{"formula": "SrAl2HfO6", "sg": "Imm2", "xc": "SevenNet-0+D3(BJ) (machine-learned potential)", "remark": "without LO-TO splitting", "highest Γ-point phonon frequency [1/cm]": 783}
{"formula": "Cd5Co5Sr2", "sg": "P-6m2", "xc": "SevenNet-l3i5 (machine-learned potential)", "bulk modulus K [GPa]": 57}
{"formula": "hexagonal close-packed Ta", "xc": "PET-OMat-S (machine-learned potential)", "volume [Å^3/atom]": 18.8, "measured": "Ta (P-421m): volume = 18.34 Å³/atom (diffraction)"}
{"formula": "CdGeNAs", "sg": "P3m1", "xc": "DFT (PBE)", "lowest optical phonon frequency at Γ (imaginary shown as negative) [1/cm]": 71.44}